Within PET-OMat-S (machine-learned potential), Hg4S3Te (space group Cm) is found to have a lowest ω_opt(Γ) (< 0 if imaginary) of 14.65 cm^-1. AgCu2Al2 (space group Cm) was studied in PBEsol, where its B0 equals 128 GPa. Within GFN1-xTB (tight binding), Pb₃GeSe₄ (space group R3̄m, No. 166) is found to have an elastic stiffness c44 of 96.80 GPa, an isotropic Poisson ratio (VRH) of 0.304, a longitudinal wave speed cL in a polycrystal of 4.251 km s⁻¹, a polycrystalline shear wave velocity of 2.258 km s⁻¹ and an elastic Debye temperature θD of 259.6 K. LiInTe2 (space group R-3m) was studied in PET-MAD-S 1.6 (machine-learned potential), where its B0 equals 34 GPa. Pd2Au2Al (space group I4/mmm) was studied in PET-OMAD-S (machine-learned potential), where its arithmetic mean of the Voigt and Reuss shear moduli equals 39.48 GPa, its Young's modulus (Voigt–Reuss–Hill average) equals 109.7 GPa, its elastic stiffness c11 equals 199.5 GPa, its elastic stiffness c12 equals 142.7 GPa, its elastic stiffness c13 equals 154.9 GPa and its elastic stiffness c33 equals 190.4 GPa. Within PET-MAD-S 1.6 (machine-learned potential), WO₂ (space group Fm3̄m, No. 225) (+1% biaxial strain in the (001) plane, other dimensions held) (remark: without LO-TO splitting) is found to have a highest optical phonon frequency at Γ of 522 cm^-1. Within r2SCAN, SrPdMg (space group P6̄m2, No. 187) (on the lattice of SrPdIn) is found to have a mean nearest-neighbor separation of 2.943 Å and an average nearest-neighbor distance at the 3-coordinate Mg site of 2.678 Å. Within r2SCAN, BaYAgSe₃ (space group Cmcm, No. 63) is found to have a density of 5.808 g/cm3, a mean nearest-neighbor separation of 2.773 Å, a unit-cell parameter a of 4.274 Å, a cell parameter along the b axis of 14.21 Å, a c lattice constant of 10.75 Å and a mean radius of the first coordination shell around the selenium site of 2.878 Å. In experiments on it, a = 4.239, b = 14.03, c = 10.636 Å (diffraction, on the paper's own axes). Within SevenNet-0 (machine-learned potential), Sr₃CaRuN₄ (space group P1, No. 1) (remark: doubtful: it relaxed to a cell whose proportions differ from the given one's by over 8%) is found to have a polycrystalline shear wave velocity of 1.789 km s⁻¹ and an elastic Debye temperature θD of 228.6 K. CsLaSeTe (space group R3m) was studied in PBEsol, where its lowest ω_opt(Γ) (< 0 if imaginary) equals 52.03 cm^-1, its directionally averaged lattice thermal conductivity κL at 300 K equals 1.518 W m-1 K-1, its lattice thermal conductivity perpendicular to the c axis at 300 K equals 1.711 W m-1 K-1, its κL,c(300 K) equals 1.133 W m-1 K-1 and its isotopically pure lattice thermal conductivity κ_pure at 300 K, averaged over x, y and z equals 1.524 W m-1 K-1. Within r2SCAN, WCuAl₂ (space group I4/mmm, No. 139) is found to have an atomic volume of 14 Å^3/atom. BaFeAsO₆ (space group P312, No. 149) (on the lattice of BaRuAsO6) was studied in PBEsol, where its total magnetic moment per atom equals 0.3 μ_B/atom. Within PBEsol, MgSc₂GeO₆ (space group R3, No. 146) (remark: doubtful) is found to have a hole eff. mass (directional harmonic avg.) of 2.397 m_e. Within r2SCAN, ordered In₀.₂₅Ga₀.₂₅Al₀.₅Sb (space group C2/m, No. 12) is found to have a theoretical energy gap of 0.0 eV. Fe2Pd (space group Fd-3m) was studied in PBEsol, where its unit-cell parameter a equals 6.652 Å, its density equals 9.843 g/cm3 and its mean nearest-neighbor separation equals 2.487 Å. Within PBEsol, Lu₂Mn₃Fe (space group R3̄m, No. 166) is found to have an atomic volume of 14 Å^3/atom.